With band alignment in G0W0 (on r²SCAN's bands), we obtain for the (11-22) surface of CaAl12Si4O27 in P-3 a G0W0 ionization potential of the most stable surface of 10.10 eV and an E_vac − E_CBM (G0W0, most stable face) of 0.92 eV.
With HSEsol, we obtain for scheelite SrWO₄ an atomic volume of 14 Å^3/atom.
With r²SCAN+rVV10, we obtain for a neutral missing O atom (v_{O}) in LiBiMgO₄ in P4₁22 (O-rich chemical potentials) an energy of formation of 1.7 eV.
With r2SCAN meta-GGA, we obtain for Al₂N₃H₃ in Cmc2₁ a heat of formation of -1.0 eV atom⁻¹.
Calculations on NbTe₂ in R3m with r²SCAN+D4 yield a bulk modulus B of 30 GPa.
With r2SCAN meta-GGA, we obtain for TaW3C4 in P63/mmc a ρ_calc of 15.15 g/cc, an energy above the convex hull of competing phases of 122 meV per atom, an atomisation energy per atom of 7.97 eV atom⁻¹ and a total DOS at the Fermi energy of 0.22 per eV per atom.
With r2SCAN meta-GGA, we obtain for RbBiSiO5 in Pna21 an atomic volume of 16 Å^3/atom.
With r2SCAN meta-GGA, we obtain for Cu₂P (111) in Fm3̄m (slab: large) a ΔE_ads(H₂O) at the r²SCAN level of -0.38 eV.
With r²SCAN+rVV10, we obtain for Li4Cd2Sn2SeS7 in P1 a ρ_calc of 3.51 g/cc, an energy above the convex hull of competing phases of 39 meV per atom and an atomisation energy per atom of 3.48 eV atom⁻¹.
Calculations on HgCo₃Si₄O₁₁Cl₂ in Cm with r²SCAN+U+rVV10 yield a heat of formation of -2.2 eV atom⁻¹.
With r2SCAN meta-GGA, we obtain for Ir3O7 in P-1 (remark: the magnetic order is undecided) a net magnetization of 0.1 μ_B/atom.
With HSE06 hybrid DFT, we obtain for SrCa₂SnTe₄ in I4/mmm a theoretical band-gap energy of 1.3 eV.
Calculations on SrLaScIrSiO₃ in P4/nmm with r2SCAN meta-GGA yield a ρ_calc of 7.00 g/cc, an energy above the convex hull of competing phases of 8 meV per atom, an atomisation energy per atom of 6.48 eV atom⁻¹ and a total DOS at the Fermi energy of 0.23 per eV per atom.
Calculations on Ir₂In₂Sn in P6₃/mmc with r2SCAN meta-GGA yield a net magnetization of 0.0 μ_B/atom.
Calculations on BiAsO₄ in P2₁/c with PBEsol, with faces that a learned potential relaxed and DFT didn't yield a 5 nm particle formation energy from slabs optimized with a machine learning potential rather than DFT of -1.302 eV atom⁻¹.
Calculations on Li2Pt2Ti2O9 in P-3c1 with r2SCAN meta-GGA yield a shear modulus of elasticity of 66 GPa and a Young's modulus of elasticity of 169 GPa.
Calculations on Al4SiC4 in P63mc with r2SCAN meta-GGA yield a theoretical Eg^dir of 1.68 eV. As measured, Al4SiC4 (P63mc) has a smallest direct gap of 3.2 eV (hexagonal wurtzite-type Al4SiC4, phase modulated spectroscopic ellipsometry).
Calculations on Cd₂BeTe₃ in P2₁/c with r²SCAN+rVV10 yield a net magnetization of 0.0 μ_B/atom.
Calculations on Gd6O(CO3)6(OH)4 in P3 with r2SCAN meta-GGA yield a ρ_calc of 5.69 g/cc, an energy above the convex hull of competing phases of 24 meV per atom and an atomisation energy per atom of 6.08 eV atom⁻¹.
Calculations on CoIrIn₆ in Cmmm with r2SCAN meta-GGA yield a heat of formation of -0.1 eV atom⁻¹.
Calculations on CdGa₂P₄H₄ in I4̄ with HSE06 hybrid DFT yield a net magnetization of 0.0 μ_B/atom.
Calculations on a neutral O vacancy in Ba5AcZn2Ta4O18 in P2/m (O-rich) with r2SCAN meta-GGA yield an energy of formation of 5.7 eV.
With r2SCAN meta-GGA, we obtain for Nd₆Mg₃O₂N₂Se₆F₂ in P1̄ an atomic volume of 20 Å^3/atom.
Calculations on Ag₆As₄O₁₃F in Cm with r2SCAN meta-GGA yield a shear modulus of elasticity of 12 GPa and a Young's modulus of elasticity of 32 GPa.
Calculations on Zr5Cd2PbB8 in P3m1 with r2SCAN meta-GGA yield an atomic volume of 14 Å^3/atom.
With r²SCAN+rVV10, we obtain for Cs₂UO₄ (112) in Pnma (remark: perhaps lowered by a distortion) a surface energy per unit area of 0.4 J m-2.
With r2SCAN meta-GGA, we obtain for Ti₁₂O₂₃ (001) in C2/m a work function of 5.1 eV.
Calculations on the (100) surface of NaAgSnTe2 in Pnma with r²SCAN+rVV10 yield a valence band maximum below the vacuum level of 4.5 eV.
Calculations on RaIr₂P₂ in P3₂21 with r2SCAN meta-GGA yield a shear modulus of elasticity of 53 GPa and a Young's modulus of elasticity of 139 GPa.
Calculations on Ti₂AuO in P6₃/mmc with r2SCAN meta-GGA yield an atomic volume of 13 Å^3/atom.
With RPBE, we obtain for Ti₃W₂C₄N (101̄0) in P6₃mc (remark: on (10−10), next to W) a DFT-RPBE N₂ dissociation barrier relative to the adsorbed molecule of 0.62 eV, an ETS for N₂ dissociation in RPBE of -0.27 eV and an E_ads(dissociated N₂, adjacent fragments, RPBE) of -1.35 eV.
Calculations on LiP₃ in Pmn2₁ with r²SCAN+rVV10 yield a heat of formation of -0.3 eV atom⁻¹.